Computed values

HSE12s run on ordered CdS₀.₂₅Se₀.₇₅ (C2/m, monoclinic), (010)-oriented surface, 7.9 Å thin film finished: calculated energy gap = 1.0 eV
DSH run on In10AlGaP12 (Cm) finished: calculated energy gap = 1.6 eV
HSE12 run on Sc2InAlN4 (P4/mmm) finished: calculated energy gap = 2.4 eV
DSH run on ordered MgS₀.₂Se₀.₈ (I4̄, tetragonal) finished: calculated energy gap = 4.5 eV
WC run on CuO (P42/mmc) finished: calculated energy gap = 0.0 eV
MGGAC run on RbNdS2 (R-3m) finished: calculated energy gap = 2.3 eV
HSE06 run on NbAg₂ (P6/mmm, hexagonal) finished: calculated energy gap = 0.0 eV
r²SCAN run on ordered In₀.₇₅Al₀.₂₅P (R3̄m, rhombohedral), (112̄0)-oriented surface, 3.8 Å thin film finished: calculated energy gap = 0.2 eV; vs lab value: In0.75Al0.25P (alloy, P63mc): band gap = 2.05 eV (nanostructure, 300 K, cathodoluminescence)